With DFT-HSE06, we obtain for Sc2H3P3O9 in P63/m, hexagonal (-0.75% biaxial strain in the (0001) plane) a theoretical minimum vertical band gap of 6.743 eV.
With DFT-PBE, we obtain for Ga2AlN3 in I-4m2 an a of 3.185 Å, a lattice parameter c of 13.47 Å, a crystal density of 5.068 g/cm^3 and a nearest-neighbor distance averaged over all atoms of 1.938 Å.
With DFT-PBE, we obtain for Al2ScYO6 in I-42m, tetragonal an electron band mass of 1.05 m_0.
With DFT-r2SCAN, we obtain for tetragonal caesium superoxide in I4/mmm, tetragonal (at 2 GPa) an average DOS within approximately ±0.2 eV of the Fermi level of 2.144 states/eV per atom and a ⟨vF⟩ of 0.936 10⁵ m/s.
With DFT-PBEsol, we obtain for Sn2Cu3Ag3 in Pmm2, orthorhombic (+2% biaxial strain in the (001) plane) an average DOS within approximately ±0.2 eV of the Fermi level of 0.250 states/eV per atom and an average in-plane normal stress (+ tensile, − compressive) of 2.097 GPa.
Calculations on ZrTaSe3Te in P3m1, trigonal (on the lattice of TaMoSe3Te) with MS2 yield a theoretical Eg of 0.0 eV.
Calculations on ZnSnTe2 in R-3m, rhombohedral (on the lattice of PbZnTe2) with DFT (LDA) yield an average DOS within approximately ±0.2 eV of the Fermi level of 0.319 states/eV per atom and a ⟨vF⟩ of 7.956 10⁵ m/s.
With rev-vdW-DF2, we obtain for Cr3WO12 in Pm, monoclinic (+2.4% biaxial strain in the (001) plane) a maximum distance from Cr to its first-shell neighbors of 1.591 Å and an ε⊥ (normal to the (001) plane) of -3.164 %.
Calculations on Na4SiGeO6 in Cm, monoclinic (at 3 GPa) with DFT-PBE yield an a of 6.154 Å, a b lattice parameter of 10.68 Å, a lattice parameter c of 4.857 Å, a crystal density of 3.003 g/cm^3, a nearest-neighbor distance averaged over all atoms of 1.879 Å and a shortest Na nearest-neighbour distance of 2.261 Å.
Calculations on a 2D sheet of SnSSe with rSCAN yield a theoretical minimum vertical band gap of 1.734 eV.
With PBE+D3(BJ), we obtain for GaAlSb2 in R3m a softest optical mode frequency at q = 0 (negative if unstable) of 55.25 cm⁻¹.
With PET-OMat-S (machine-learned potential), we obtain for AuLi2Sb in F-43m, cubic a cell volume per atom of 18 Å³ per atom. In experiments on AuLi2Sb (F-43m), the volume is 16.71 Å³/atom (diffraction).
With DFT-PBEsol, we obtain for MoWSi4 in P2, monoclinic (+1% biaxial strain in the (001) plane) a cell volume per atom of 14 Å³ per atom.
Calculations on YSc2InN4 in P2/m with WC+SOC yield a hole effective mass (harmonic mean over directions) of 0.397 m_0.
With WC, we obtain for Zr2Ag in Cmmm, orthorhombic an average DOS within approximately ±0.2 eV of the Fermi level of 1.521 states/eV per atom.
With DFT-PBEsol, we obtain for Cs2Cu2Br3Cl3 in Fmm2 a crystal density of 4.458 g/cm^3, a nearest-neighbor distance averaged over all atoms of 2.526 Å, an a of 10.09 Å, a b lattice parameter of 10.62 Å, a lattice parameter c of 10.27 Å and an average distance from the Cu site to the atoms in its nearest-neighbour shell of 2.277 Å.
With DFT-PBE, we obtain for TiHfGe2 in Cmmm, orthorhombic a crystal density of 8.742 g/cm^3, a nearest-neighbor distance averaged over all atoms of 2.660 Å, an a of 3.842 Å, a b lattice parameter of 4.872 Å, a lattice parameter c of 7.541 Å and an average distance from the Ge site to its 12 nearest neighbors of 2.959 Å.
Calculations on Mn2FeO3 in P-3m1 with DFT-PBE yield a net magnetic moment μ of 0.0 Bohr magnetons per atom.
Calculations on a 2D sheet of BiSbSe3 with DFT-r2SCAN (remark: doubtful) yield an E_vac − E_CBM of 4.9 eV.
Calculations on 1T-HfS2 in P-3m1 with PBE+D3(BJ) yield a softest optical mode frequency at q = 0 (negative if unstable) of 152.0 cm⁻¹.
Calculations on Al8P7As in Cm, monoclinic with DFT-PBE yield an electron band mass of 0.32 m_0.
With DFT-PBE, we obtain for Pb6SeTe5 in C2/m, monoclinic (+1.2% biaxial strain in the (100) plane) an a of 23.66 Å, a b lattice parameter of 4.647 Å, a lattice parameter c of 8.065 Å, a crystal density of 7.800 g/cm^3, a nearest-neighbor distance averaged over all atoms of 3.228 Å and a shortest Te nearest-neighbour distance of 3.265 Å.
Calculations on InAlAsSb in P3m1 (+1% uniaxial strain along [11-20], other dimensions held) with PET-OMat-S+D3(BJ) (machine-learned potential) yield a softest optical mode frequency at q = 0 (negative if unstable) of 35.87 cm⁻¹.
Calculations on VK2CS in P-6m2, hexagonal with BLYP yield a softest optical mode frequency at q = 0 (negative if unstable) of -29.80 cm⁻¹.
With DFT-PBEsol, we obtain for zinc-blende GaAs in F-43m (remark: without LO-TO splitting) a highest Γ-point phonon frequency of 263 cm⁻¹. Experiment gives GaAs (F-43m) a highest zone-centre phonon of 268.2 cm⁻¹ (far-infrared ellipsometry).
Calculations on Ti7ZrSi8 in Pmmm, orthorhombic (-1% uniaxial strain along [100]) with DFT-PBEsol (remark: doubtful) yield an E(ε) − E(0) of 0.462 meV/atom.
Calculations on MoTaS4 in P-6m2, hexagonal (-2% biaxial strain in the (0001) plane) with PBE+D3(BJ) yield an a of 3.162 Å, a lattice parameter c of 12.06 Å, a crystal density of 6.442 g/cm^3, a nearest-neighbor distance averaged over all atoms of 2.419 Å, a shortest Ta nearest-neighbour distance of 2.437 Å and a maximum distance from Ta to its first-shell neighbors of 2.437 Å.
With DFT-PBE, we obtain for Zr2SnCaO6 in P4/mmm, tetragonal a theoretical minimum vertical band gap of 2.636 eV.
With DFT-HSE06, we obtain for Sn3HfO8 in C222, orthorhombic (on the lattice of HfTi3O8) a theoretical Eg of 5.6 eV.
With DFT-r2SCAN, we obtain for InAl2BP4 in P3m1 (+1.5% uniaxial strain along [0001]) a softest optical mode frequency at q = 0 (negative if unstable) of 59.22 cm⁻¹.
Calculations on galena (lead monosulfide) in Fm-3m, cubic with PET-OMat-S (machine-learned potential) (remark: without LO-TO splitting) yield a highest Γ-point phonon frequency of 41 cm⁻¹. Experimentally, PbS (Fm-3m) has a highest zone-centre phonon of 65 cm⁻¹ (at 300 K).
Calculations on AlB3N4 in C2/m, monoclinic with PBE+D3(BJ) yield a cell volume per atom of 10 Å³ per atom.